Simulation summary

crystal; symmetry; system; experimental value; method; remark; result
Sn2CGe; P-4m2; -; -; rev-vdW-DF2; -; "density of states within about 0.2 eV of the Fermi level 0.194 states/eV per atom; mean Fermi velocity 3.852 10⁵ m/s"
ordered Cd0.5Zn0.5C2N2S2; I-4; +2.4% uniaxial strain along [001], other dimensions held; -; DFT-PBE; doubtful; mean electron mass 6.22 m_e
ordered Ga0.6Al0.4Sb0.6As0.4; R3m; -; -; DFT (LDA); -; energy of formation -0.20 eV/atom
MnCo2Ni; Pmma; +2% uniaxial strain along [010], other dimensions held; -; DFT-PBE; -; "mean distance to the nearest neighbour 2.482 Å; shortest distance from Mn to its first shell of neighbours 2.474 Å; longest distance from Mn to its first shell of neighbours 2.532 Å"
Ru (ruthenium); -; -; a = 2.7 Å (hex), density 12.45 g/cm³ (cph, 293 K); DFT-PBE; -; "lattice constant a 2.720 Å; lattice constant c 4.296 Å; density 12.20 g/cm³; mean distance to the nearest neighbour 2.661 Å"
TiReS2Se2; P-6m2; -; -; DFT (LDA); doubtful: it includes the strain energy of another functional's geometry; energy of formation -0.77 eV/atom
Hg2SSe; Cm; -; -; Stillinger-Weber (force field); -; volume 26.6 Å³/atom
SrTi2SnO6; P4/mmm; -; -; DFT-r2SCAN; doubtful; mean electron mass 0.65 m_e
R-manganese dioxide; -; -; -; DFT-r2SCAN; -; net moment 0.00 μB/atom
SrHfH6; R-3m; -; -; DFT-PBE; -; "lattice constant a 3.551 Å; lattice constant c 18.52 Å; density 6.705 g/cm³; mean distance to the nearest neighbour 2.014 Å"
ordered In0.75Ga0.25Te; -; two-dimensional (2D) nanosheet, +4.5% biaxial strain in its plane; -; DFT (LDA); -; mean electron mass 0.13 m_e
HfSnS4; -; two-dimensional (2D) nanosheet; -; DFT-PBE; -; "mean distance to the nearest neighbour 2.565 Å; height between the outermost atoms 2.926 Å; lattice constant a 3.662 Å; lattice constant b 6.437 Å; mean distance from the Hf site to its 6 nearest neighbours 2.573 Å"
ordered Hf0.25Ti0.75O2; C222; +1.5% uniaxial strain along [100]; -; GFN1-xTB (tight binding); -; volume 10.8 Å³/atom
ordered In0.25Al0.75As; P-43m; +0.75% uniaxial strain along [001]; -; B3LYP; -; calculated smallest direct gap 2.372 eV
CsCl-type ruthenium aluminide; -; -; volume 13.39 Å³/atom (diffraction); RPBE; -; volume 13.8 Å³/atom
PbTiO3 (PTO); Pm-3m; at 8 GPa; PbTiO3 (tetragonal perovskite, P4mm) at ambient pressure: highest zone-centre phonon 626.8 cm⁻¹ (ceramic, 300 K, unpolarised Raman); PBEsol+U; without LO-TO splitting; top optical phonon 601 cm-1
AlCo3; P-6m2; on the lattice of FeCo3; -; WC; -; net moment 1.03 μB/atom
K3FeAs2O8; C2/c; -; -; PBE+U; -; net moment 0.36 μB/atom
GaNbCGe; R3m; -; -; DFT (LDA); -; "density of states within about 0.2 eV of the Fermi level 0.433 states/eV per atom; mean Fermi velocity 6.025 10⁵ m/s"
C; Fd-3m; -1% biaxial strain in the (001) plane; unstrained C (diamond, Fd-3m): density 3.52 g/cm³ (natural); DFT-PBE; -; "density 3.559 g/cm³; mean distance to the nearest neighbour 1.538 Å; shortest distance from C to its first shell of neighbours 1.538 Å; longest distance from C to its first shell of neighbours 1.538 Å; strain normal to the (001) plane 0.242 %"
GeSi5; P3m1; +1.5% biaxial strain in the (0001) plane; -; DFT-PBEsol; -; calculated smallest direct gap 1.053 eV
MgGeO3 (magnesium metagermanate); C2/m; -2% biaxial strain in the (001) plane; -; MACE-MPA-0 (machine-learned potential); -; "energy relative to the unstrained cell 7.566 meV/atom; mean in-plane stress, positive in tension -5.531 GPa"
ordered GaP0.125As0.875; Cm; -; -; DFT-PBE; -; "lattice constant a 13.40 Å; lattice constant b 4.044 Å; lattice constant c 14.00 Å; density 4.948 g/cm³; mean distance to the nearest neighbour 2.462 Å; β of the conventional cell 100.0 °"
ordered CuIn0.5Ga0.5O2; P-6m2; -0.75% uniaxial strain along [0001]; -; DFT-PBE; -; volume 12.8 Å³/atom
Zn2ScAl3O8; Cm; -; -; DFT-PBE; -; mean electron mass 0.36 m_e
CaZn2AsBi; P3m1; -; -; PET-OMAD-S (machine-learned potential); without LO-TO splitting; top optical phonon 180 cm-1
SrCdOTe; Cmcm; -; -; rev-vdW-DF2; -; energy of formation -1.38 eV/atom
CaMg2Sb2; P-3m1; -; -; DFT-PBE; -; mean electron mass 0.30 m_e
HfZrNi6; P-6m2; -1% biaxial strain in the (10-10) plane; -; PET-OMat-S (machine-learned potential); -; "energy relative to the unstrained cell 2.461 meV/atom; mean in-plane stress, positive in tension -3.120 GPa"
ZrTa2NbN4; P2/m; -; -; MACE-MPA-0 (machine-learned potential); -; lowest optical phonon at the zone centre (negative if imaginary) -141.6 cm⁻¹
Pb2ScNbO6; P4/mmm; -; -; DFT-PBE; -; volume 13.9 Å³/atom
TiSi5C6; P3m1; -; -; DFT-PBEsol; doubtful: it includes the strain energy of another functional's geometry; energy of formation -0.20 eV/atom